Simulation summary

With SevenNet-0 (machine-learned potential), we obtain for AgCu₅Sn₂ (Pm) (under biaxial strain of +1% in the (001) plane) an energy relative to the unstrained cell of 0.935 meV/atom and a mean in-plane stress, positive in tension of 0.989 GPa. Calculations on BiSbTe₃ (Immm) with LDA yield an energy of formation of -0.05 eV per atom. Calculations on Pb₂ZrTiO₆ (PZT 50/50) (I4mm) (under biaxial strain of -0.75% in the (001) plane) with PBEsol yield a strain normal to the (001) plane of 1.163 %. Calculations on body-centered cubic niobium with GFN1-xTB (tight binding) yield a volume of 19.1 Å³ per atom. When it is measured, the volume is 18.07 Å³/atom (diffraction). Calculations on 1T-tin disulfide (under biaxial strain of -1.6% in the (0001) plane) with PET-OMAD-S+D3(BJ) (machine-learned potential) yield a volume of 20.7 Å³ per atom. With PBE+U, we obtain for GdFeCo₃C (P6/mmm) a volume of 12.3 Å³ per atom. Calculations on Cd₅HgSe₆ (Cm) with SevenNet-l3i5+D3(BJ) (machine-learned potential) yield a volume of 28.9 Å³ per atom. With GFN1-xTB (tight binding), we obtain for WZrS₃Se (P3m1) (under biaxial strain of -2.4% in the (0001) plane) (remark: doubtful: it relaxed to a cell whose proportions differ from the given one's by over 8%) an energy relative to the unstrained cell of 13.72 meV/atom and a mean in-plane stress, positive in tension of -4.929 GPa.